| Compound | Space group | Case | Method | Remark | Result | lab value |
|---|---|---|---|---|---|---|
| ScZr2Rh4Zn | R-3m | +3% biaxial strain in the (11-20) plane | r²SCAN | - | density of states within about 0.2 eV of the Fermi level 0.499 states/eV per atom; energy relative to the unstrained cell 15.21 meV/atom; mean in-plane stress, positive in tension 4.868 GPa | - |
| Ti₃MoAl₂ | P3̄m1 | +1.5% uniaxial strain along [0001], other dimensions held | r2SCAN+rVV10 | doubtful: the average over energy may be far from the value at the Fermi level itself, and can even change the other way | density of states within about 0.2 eV of the Fermi level 0.411 states/eV per atom | - |
| Pb3CdS2Se2 | R3m | -0.75% biaxial strain in the (11-20) plane | GGA-PBEsol | doubtful | mean electron mass 0.14 electron masses | - |
| MgB₄ | Pnma | +2.4% biaxial strain in the (100) plane | HSE | - | volume 9 Å³ per atom | unstrained MgB4 (Pnma): volume 9.04 Å³/atom (diffraction) |
| Y₂NbCu₆ | P6/mmm | - | AM05 | doubtful: it includes the strain energy of another functional's geometry | energy of formation 0.0 eV per atom | - |
| GaCoF6 | R-3 | -0.75% uniaxial strain along [0001] | r²SCAN | - | volume 12 Å³ per atom | - |
| Ca6Si2NF | Fm-3m | - | WC | - | energy of formation -1.3 eV per atom | - |
| Cu₄Cd₂HfSnS₈ | Amm2 | -1.6% uniaxial strain along [100] | r²SCAN | - | energy relative to the unstrained cell 1.303 meV/atom; uniaxial stress, positive in tension -1.150 GPa | - |
| Pd7Au2 | P-31m | - | GGA-PBEsol | - | volume 15 Å³ per atom | - |
| Y₃Pd₂In₃ | P6̄2m | -1.6% biaxial strain in the (0001) plane | rMS-RPBEl | doubtful | energy relative to the unstrained cell 4.060 meV/atom | - |
| ordered Sn₀.₅Si₀.₅As | I4̄2d | - | HSEsol | - | calculated band gap 0.0 eV | - |
| Rb₂SnSe₂O₈ | R3̄m | - | GGA-PBEsol | - | hole mass (harmonic mean over directions) 2.360 m_e; shear modulus (Hill average) 18.73 GPa; Young's modulus (Hill average) 48.66 GPa; elastic constant C11 65.82 GPa; elastic constant C12 31.56 GPa | - |
| HfNi₂Al₅ | I4/mmm | - | vdW-DF3-opt1 | - | volume 14 Å³ per atom | - |
| Ir₃Si | I4/mcm | - | LAK | doubtful: the average over energy may be far from the value at the Fermi level itself, and can even change the other way | density of states within about 0.2 eV of the Fermi level 0.509 states/eV per atom | - |
| In4N2AsSb | P-4m2 | +1% uniaxial strain along [100] | optB88-vdW | - | density of states within about 0.2 eV of the Fermi level 0.250 states/eV per atom | - |
| MnFeZrGe₂ | I4̄m2 | +2% biaxial strain in the (110) plane | r²SCAN | - | net moment 1.0 μB per atom | - |
| RbTaP₂O₈ | C2/m | +1.5% uniaxial strain along [001], other dimensions held | EV93 | doubtful | mean electron mass 1.16 electron masses | - |
| Hg2Ge2Sb3P | C2 | - | rSCAN | doubtful: it includes the strain energy of another functional's geometry | energy of formation 0.1 eV per atom | - |
| Co₂Pd₂Fe₃ | I4mm | - | PET-OMat-S (machine-learned potential) | doubtful: it relaxed to a cell whose proportions differ from the given one's by over 8%; without LO-TO splitting | top optical phonon 261 cm⁻¹ | - |
| YCu2AlGa | I4mm | at 20 GPa | GGA-PBEsol | - | lattice constant a 3.920 Å; lattice constant c 9.455 Å; density 7.148 g/cm³; mean distance to the nearest neighbour 2.435 Å; shortest distance from Y to its first shell of neighbours 2.997 Å; longest distance from Y to its first shell of neighbours 3.082 Å | - |
| In₄BiAs₂Sb | C2 | - | GGA-PBEsol | - | energy relative to the P-4m2 order 0.574 meV/atom | - |
| Sc5Co4In | P4/mmm | - | GGA-PBEsol | - | elastic constant C44 56.74 GPa; Poisson's ratio (Hill average) 0.311; longitudinal speed of sound in a polycrystal 5.349 km/s; transverse speed of sound in a polycrystal 2.799 km/s; elastic Debye temperature 370.1 K | - |
| Li₃SbTe₄ | Cmmm | - | PET-MAD-S 1.6 (machine-learned potential) | - | energy of formation -0.6 eV per atom | - |
| CsIBr | C2/m | C2/m order with 100% unlike pairs | r²SCAN | doubtful | mean electron mass 5.00 electron masses | - |
| Cr7Pb | I4/mmm | - | GGA-PBEsol | doubtful | volume 13 Å³ per atom | - |
| Zr₂Ir₂Zn | P4/mbm | - | MACE-MPA-0 (machine-learned potential) | without LO-TO splitting | top optical phonon 184 cm⁻¹ | - |
| open-framework Si (Si24) | Cmcm | +3.38% shear strain between [010] and [100] | GGA-PBEsol | - | energy relative to the unstrained cell 3.592 meV/atom; shear stress 1.572 GPa | - |
| Ga₂Al₂B₃N₇ | R3m | - | MACE-MPA-0 (machine-learned potential) | - | shear modulus (Hill average) 103.7 GPa; Young's modulus (Hill average) 271.4 GPa; elastic constant C11 370.7 GPa; elastic constant C12 198.4 GPa; elastic constant C13 105.8 GPa; elastic constant C33 580.1 GPa | - |
| ZnZrF6 | P-31c | on the lattice of ZnTiF6 | DD-RSH-CAM | - | calculated smallest direct gap 12.45 eV | - |
| Hg₄SSeTe₂ | I4̄ | - | N12 | - | calculated band gap 0.0 eV | - |
| C₂F₆Br₅SeTa | Cmc2₁ | - | rVV10 | doubtful | mean electron mass 2.96 electron masses | - |
| CuPdAu₇ | P3̄1c | - | GGA-PBEsol | doubtful | energy relative to the P312 order 2.525 meV/atom | - |